DFT results

formula	symmetry	case	experiment	method	remark	result
Cd₂P₃I	C2/c	(010) surface plane, film 9.3 angstroms in thickness	-	optB86b-vdW	-	ionization potential (IP) 4.63 eV
Mg₃Pt₇	-	(100)-oriented slab, t_film ≈ 14 Å, surface ∥ parent {110}_cubic, outermost Mg → Zn	-	HSE	-	electronic DOS in a window of about ±0.2 eV centered on the Fermi energy 0.423 states/eV per atom
Mg₂Ir₃Sb	P3̄m1	(101̄0) surface plane, film 3.8 angstroms in thickness	-	HISS	-	electronic DOS in a window of about ±0.2 eV centered on the Fermi energy 0.540 states/eV per atom
TiTaB₃	Cmcm	(001) surface plane, film 10.7 angstroms in thickness	-	HSE	-	calculated Eg 0.00 eV
Zn₃Ta₂O₈	C2/c	hydrogen replacing oxygen (site 3 of 4), 1 of 16 replaced	undoped Zn3Ta2O8 (C2/c): band gap 4.5 eV (powder, UV-Vis diffuse reflectance)	HSE	-	calculated largest gap near EF 3.686 eV; calculated electronic gap between occupied and empty levels 1.372 eV; total magnetization of the cell 1 Bohr magnetons; maximum site-projected spin moment 0.214 Bohr magnetons
TiNbV	P4/nmm	-	-	PET-OMat-S (machine-learned potential)	-	lowest zone-center optical phonon frequency (negative if imaginary) 39.92 cm⁻¹
La₂Pt₃IrSn₄	C222	neutral tin vacancy defect (site 1 of 3), 30-atom supercell, referenced to the pure elements	-	HSE	doubtful: it includes the strain energy of another functional's geometry	E_f 2.21 eV
ScCoTiSi2	C2/m	Fe substituting for Co, 1 in 6	-	DFT-LDA	-	electronic DOS in a window of about ±0.4 eV centered on the Fermi energy 0.674 states/eV per atom
KAuSe	Cmcm	mercury replacing gold, 1 of 8 replaced	-	r2SCAN+rVV10	-	total magnetization of the cell 1 Bohr magnetons; maximum site-projected spin moment 0.209 Bohr magnetons
BaGaAl	P4/nmm	(100) surface, 8.9 Å film	-	MACE-MPA-0 (machine-learned potential)	-	γ_surf 0.51 J/m2
BaCuZn2	R-3m	(11-20) surface, 4.3 Å film	-	HSE	-	electronic DOS in a window of about ±0.2 eV centered on the Fermi energy 0.613 states/eV per atom
ScTiAl₆	P4/mmm	silicon replacing aluminum (next to 8 Al, 2 Sc and 2 Ti), 1 of 24 replaced	-	PET-OMAD-S (machine-learned potential)	-	substitution energy 0.06 eV
V₃Zn₂N	P4₁32	(001) surface plane, film 6.5 angstroms in thickness	-	PET-OMAD-S (machine-learned potential)	-	γ_surf 2.75 J/m2
La₂AsSb	P6₃/mmc	(112̄0) surface plane, film 11.0 angstroms in thickness	-	WC	-	work function Φ 3.14 eV
Rh10GeAs4	C2/m	Ag substituting for Rh (site 4 of 5), 1 in 30	-	r²SCAN	-	electronic DOS in a window of about ±0.4 eV centered on the Fermi energy 0.391 states/eV per atom
Mg3TaPd4	P4/mmm	-	-	r²SCAN	-	volume 15.7 Å^3/atom
AgCu₄Al₃	Pmma	neutral aluminum antisite on the silver site, supercell of 32 atoms	-	r²SCAN	-	electronic DOS in a window of about ±0.4 eV centered on the Fermi energy 0.201 states/eV per atom
CsVSe₂	C2/c	(001) surface plane, film 10.6 angstroms in thickness	-	DFT-LDA	-	ionization potential (IP) 3.69 eV
Ir₂Pt	Cmcm	(010) surface plane, film 11.6 angstroms in thickness	-	vdW-DF	-	work function Φ 5.55 eV
Mg₆AgAl	I4/mmm	(100) surface plane, film 6.7 angstroms in thickness	-	HSE	-	electronic DOS in a window of about ±0.2 eV centered on the Fermi energy 0.362 states/eV per atom
K3HfNb2O9	P-3m1	neutral Nb interstitial, 30-atom cell	-	GGA-PBEsol	-	electronic DOS in a window of about ±0.4 eV centered on the Fermi energy 0.216 states/eV per atom
Te₂As₂Se	R3̄m	-	-	rVV10	-	bulk elastic modulus 39 GPa
Fe₇Al₂	P3̄m1	neutral iron vacancy defect (next to 8 Fe), supercell of 36 atoms	-	HISS	-	electronic DOS in a window of about ±0.4 eV centered on the Fermi energy 0.277 states/eV per atom; near-EF spin polarization -13.90 %; total magnetization of the cell 72.33 Bohr magnetons; maximum site-projected spin moment 3.006 Bohr magnetons
FePt2	P63/mmc	-	-	GGA-PBEsol	-	electronic DOS in a window of about ±0.2 eV centered on the Fermi energy 0.779 states/eV per atom; near-EF spin polarization -57.16 %; maximum site-projected spin moment 3.098 Bohr magnetons
In3Se2S2	Imma	-	-	GGA-PBEsol	-	electronic DOS in a window of about ±0.4 eV centered on the Fermi energy 0.312 states/eV per atom; ω_max(Γ) of the simulation cell 263.6 cm⁻¹
Heusler DyPd₂In	-	-	-	PBEsol+SOC	-	electronic DOS in a window of about ±0.2 eV centered on the Fermi energy 2.037 states/eV per atom; maximum site-projected spin moment 4.601 Bohr magnetons; magnitude of the largest atomic orbital magnetic moment 3.098 Bohr magnetons
Ni₂Si₃	P6₃/mmc	platinum replacing nickel, 1 of 12 replaced	-	vdW-DF2	doubtful: it includes the strain energy of another functional's geometry	substitution energy -0.22 eV
Ba3Zn2Ge4	C2/m	-	-	PET-OMat-S (machine-learned potential)	-	volume 28.3 Å^3/atom
BeCdO2	I-42d	(110) surface, 9.8 Å film	-	GGA-PBEsol	-	EA 4.33 eV
La₂Au₃AgAl₄	C222	-	-	r²SCAN	-	electronic DOS in a window of about ±0.4 eV centered on the Fermi energy 0.497 states/eV per atom
Al7P6As	R3m	neutral As-on-Al antisite (site 4 of 7), 56-atom cell, from the pure elements	-	MACE-MPA-0 (machine-learned potential)	-	E_f 2.46 eV
Zr₂Ni₂Ag	P4/mbm	copper replacing nickel, 1 of 12 replaced	-	HSE	doubtful: it includes the strain energy of another functional's geometry	substitution energy 0.63 eV